DFT results

Task: estimate the r2SCAN result for tetragonal CuGa₃Bi₂Te₂ (space group P4̄m2, no. 115) (remark: without LO-TO splitting).
Answer: highest zone-center phonon frequency 211 cm-1

Experimentally, unstrained CdSiP2 (I-42d) has a thermal conductivity of 13.6 W/(m K) (295 K).
Q: What does PBEsol give for CdSiP2 (space group I-42d) (-1.5% biaxial strain in the (001) plane)?
A: The lowest optical phonon at the zone centre (negative if imaginary) is 61.86 cm⁻¹, the mean lattice thermal conductivity at 300 K is 13.20 W/(m K), the lattice thermal conductivity across the c axis at 300 K is 13.56 W/(m K), the lattice thermal conductivity along the c axis at 300 K is 12.46 W/(m K) and the mean lattice thermal conductivity at 300 K with a single isotope of each element is 13.60 W/(m K).

Task: estimate the PBEsol result for orthorhombic InGaSe₂ (space group Pmn2₁, no. 31).
Answer: lattice constant a 3.962 Å, lattice constant b 4.556 Å, lattice constant c 10.56 Å, density 5.969 g/cm³ and mean distance to the nearest neighbour 2.517 Å

Q: What does BLYP give for hexagonal Mo₄Ni₃ (space group P6/mmm, no. 191)?
A: The calculated band gap is 0.00 eV.